{"compound": "Fe3 N1", "space_group": "P6_322", "method": "HSE12", "theoretical band-gap energy [eV]": 0.00}
{"compound": "Cd5 S1 Se2 Te2", "space_group": "R3m", "method": "PET-OMAD-S (machine-learned potential)", "compression modulus [GPa]": 62}
{"compound": "wolframite-type ScNbO4", "space_group": "P2/c", "system": "-1% uniaxial strain along [001]", "method": "AK13", "theoretical band-gap energy [eV]": 3.77, "experimental value": "unstrained ScNbO4 (monoclinic wolframite-type, P2/c): band gap = 4.8 eV (powder, UV-vis diffuse reflectance)"}
{"compound": "Hf2 N3 Ti1", "space_group": "Immm", "method": "DFT-r2SCAN", "heat of formation [eV atom⁻¹]": -1.89}